Simulation summary

DFT (r2SCAN) run on orthorhombic Ag3TeSe4 (Cmmm) finished: mean atomic volume = 22 Å3/atom
DFT (r2SCAN) run on tetragonal MoPd3Si2 (P4/mmm) finished: single-crystal elastic constant C33 = 236.6 GPa, single-crystal elastic constant C44 = 43.43 GPa, Poisson's ratio (Voigt–Reuss–Hill average) = 0.410, polycrystalline longitudinal sound velocity = 5.258 km/s, polycrystalline transverse sound velocity = 2.052 km/s, elastic Debye temperature θ_D = 286.0 K
DFT (PBEsol) run on tetragonal Ti5Co4Al (P4/mmm), under biaxial strain of -3% in the (110) plane finished: length of lattice vector a = 2.879 Å, unit-cell parameter c = 15.64 Å, volumetric mass density = 6.443 g/cm^3, average distance from each atom to its closest neighbor = 2.485 Å, min. Al–1NN distance = 2.735 Å, longest Al bond length in the first coordination shell = 2.879 Å
PET-OMat-S (machine-learned potential) run on tetragonal Li2PbSnS2Se2 (P-421m) finished: bulk modulus K = 27 GPa
TASK run on chalcopyrite CdSiP2, under biaxial strain of -1.5% in the (001) plane finished: electron band mass = 0.34 mₑ
hybrid DFT (HSE06) run on tetragonal AgAlTiSe4 (I-4) finished: mean atomic volume = 27 Å3/atom
PBEsol+D3 run on Cd2SSe (R-3m) finished: calculated band gap E_g = 0.0 eV
r2SCAN+D3(BJ) run on monoclinic ordered SnS1.5Se0.5 (Pm) finished: mean atomic volume = 24 Å3/atom
DFT (r2SCAN) run on Nb3B2 (P4/mbm) finished: length of lattice vector a = 6.206 Å, unit-cell parameter c = 3.295 Å, volumetric mass density = 7.862 g/cm^3, average distance from each atom to its closest neighbor = 2.228 Å; vs expt.: a = 6.185, c = 3.28 Å (tetragonal), density = 8 g/cm³ (X-ray)
DFT-LDA run on monoclinic SiF4 (C2/c) finished: calculated direct band gap = 7.752 eV
TPSS run on AlB2-type YSi2, uniaxially strained by -2% along [0001] finished: average DOS within approximately ±0.2 eV of the Fermi level = 0.570 states/eV per atom, average Fermi velocity = 7.128 10⁵ m/s
hybrid DFT (HSE06) run on tetragonal SrZn3Ga (I4mm), under biaxial strain of +1.5% in the (110) plane finished: average DOS within approximately ±0.2 eV of the Fermi level = 0.356 states/eV per atom
DFT (PBEsol) run on hexagonal SnMg2F6 (P-62m), uniaxially strained by -1% along [0001] finished: strain averaged over the two transverse directions = 0.246 %
hybrid DFT (HSE06) run on cubic MoFe4Au (F-43m) (remark: doubtful) finished: net magnetic moment μ = 1.5 Bohr magnetons per atom
PET-OMat-S (machine-learned potential) run on orthorhombic Ti2Mo5Co (Pmmm) finished: bulk modulus K = 207 GPa
rVV10 run on tetragonal CBrN (I4mm) (remark: without LO-TO splitting) finished: highest phonon wavenumber at q = 0 (without LO–TO splitting) = 2160 1/cm; vs expt.: CBrN (Pmmn): highest zone-centre phonon = 2190 cm⁻¹ (polycrystal, 78 K, Raman)
DFT-LDA run on Pb2TiO4 (I4/mmm) finished: calculated band gap E_g = 1.3 eV
DFT (r2SCAN) run on tetragonal Bi3O4I (P4/mmm) finished: heat of formation = -1.3 eV/atom
DFT (r2SCAN) run on rhombohedral AuSbO2 (R-3m), under biaxial strain of -3% in the (0001) plane finished: elastic strain energy = 10.99 meV/atom, mean in-plane normal stress in the tension-positive convention = -3.245 GPa
PET-OMAD-S (machine-learned potential) run on tetragonal AgCuHgPbS4 (I-4) finished: single-crystal elastic constant C44 = 24.07 GPa, Poisson's ratio (Voigt–Reuss–Hill average) = 0.379, polycrystalline longitudinal sound velocity = 3.579 km/s, polycrystalline transverse sound velocity = 1.581 km/s, elastic Debye temperature θ_D = 186.6 K
HSE12 run on wurtzite HgSe (remark: doubtful: it includes the strain energy of another functional's geometry) finished: energy relative to the rock-salt phase = -234.5 meV/atom
PET-OMat-S (machine-learned potential) run on orthorhombic Ti2BN (Cmcm), +3% [010] uniaxial strain, lateral dimensions fixed finished: elastic strain energy = 10.39 meV/atom, uniaxial stress (+ tensile, − compressive) = 10.26 GPa
DFT (r2SCAN) run on orthorhombic Fe6Pt5Ni (Immm), under biaxial strain of +2% in the (100) plane finished: net magnetic moment μ = 1.8 Bohr magnetons per atom
HSE06+D3 run on triclinic CH3N3O2Se (P-1), under biaxial strain of +0.8% in the (010) plane finished: mean atomic volume = 12 Å3/atom